Calculated properties

TiZr3SSe7 (P3m1), -0.5% biaxial strain in the (0001) plane | HSE06+D3 | mean atomic volume 24.5 Å3/atom
VPd2Au (#123), -0.75% uniaxial strain along [100] | SevenNet-0 (machine-learned potential) | mean atomic volume 15.4 Å3/atom
FePd2Cu (#123), +0.75% uniaxial strain along [001] | HSE (remark: doubtful: the cells may be in different spin or electronic states, so their differences needn't come from the stated change) | mean atomic volume 14.1 Å3/atom
RbCdCl3 (P63/mmc), +1.5% biaxial strain in the (10-10) plane | HSE | mean atomic volume 30.9 Å3/atom [expt.: unstrained RbCdCl3 (Pnma): volume = 26.90 Å³/atom (diffraction)]
HfVGe (P4/nmm) | GGA-PBEsol | mean atomic volume 16.1 Å3/atom
LuScTi4Co6 (#139), at 5 GPa | MACE-MPA-0 (machine-learned potential) | mean atomic volume 13.7 Å3/atom
GaAlSSe2 (#9) | DFT-LDA | mean atomic volume 22.7 Å3/atom
TiNi2 (#227), -1.6% uniaxial strain along [001] | DFT-LDA | mean atomic volume 11.6 Å3/atom
YCuTe2O8 (P-1) | MACE-MPA-0 (machine-learned potential) (remark: doubtful: it relaxed to a cell whose proportions differ from the given one's by over 8%) | mean atomic volume 13.5 Å3/atom
RbLaHgBr6 (#149), at 1 GPa | LAK | mean atomic volume 37.4 Å3/atom
AgIn2 (P4/mmm) | GGA-PBEsol | mean atomic volume 22.3 Å3/atom [expt.: AgIn2 (I4/mcm): volume = 22.17 Å³/atom (diffraction)]
Sc3ZrCu2 (#123) | HSE | mean atomic volume 19.6 Å3/atom
MoNb2S6 (#148) | vdW-DF-cx | mean atomic volume 18.2 Å3/atom
Ca2PtAuP2 (#187), +1.5% biaxial strain in the (001) plane | r²SCAN | mean atomic volume 20.8 Å3/atom
MgVO3 (#63), +0.8% biaxial strain in the (100) plane | HSE | mean atomic volume 14.0 Å3/atom [expt.: unstrained MgVO3 (Cmmm): volume = 13.88 Å³/atom (diffraction)]
CaO | PET-OMAD-S (machine-learned potential) | mean atomic volume 13.5 Å3/atom [expt.: volume = 13.95 Å³/atom (298 K, diffraction)]
CaHfIrAl (F-43m) | SCAN | mean atomic volume 17.5 Å3/atom
Cu2InSb2 (#164) | PET-OMat-S (machine-learned potential) (remark: doubtful: it relaxed to a cell whose proportions differ from the given one's by over 8%) | mean atomic volume 22.8 Å3/atom
Zn2MoO5 (#5), at 6 GPa | GGA-PBEsol | mean atomic volume 11.5 Å3/atom
Zn5Hg3S8 (P3m1) | r²SCAN | mean atomic volume 21.8 Å3/atom
Be2Pb3S3Se2 (#166) | PET-MAD-S 1.6 (machine-learned potential) | mean atomic volume 21.2 Å3/atom
MgCdSe2 (#8) | GGA-PBEsol | mean atomic volume 27.2 Å3/atom
PbSi5 (#12) | PET-OMAD-S (machine-learned potential) | mean atomic volume 22.7 Å3/atom
Ga2Al3 (#166) | DFT-LDA | mean atomic volume 16.2 Å3/atom
GaBNAs (#187), +1% biaxial strain in the (0001) plane | PET-OMAD-S+D3(BJ) (machine-learned potential) | mean atomic volume 15.4 Å3/atom
InGa6As4Sb3 (#8) | r2SCAN+D3(BJ)-ATM | mean atomic volume 25.7 Å3/atom
CsRb3Br8 (#8) | r²SCAN | mean atomic volume 42.8 Å3/atom
Co4Sb3AsS4 (P1) | r2SCAN+rVV10 | mean atomic volume 15.9 Å3/atom
Ca6HfO8 (#225) | r2SCAN+rVV10 | mean atomic volume 14.3 Å3/atom
ZnSiO3 (R3c) | r2SCAN+D3(BJ) | mean atomic volume 8.3 Å3/atom [expt.: ZnSiO3 (C2/c): volume = 11.05 Å³/atom (diffraction)]
CdZn2PBr3 (Pm) | HSE | mean atomic volume 28.6 Å3/atom
LiHfPtIn (F-43m) | DFT-LDA | mean atomic volume 16.1 Å3/atom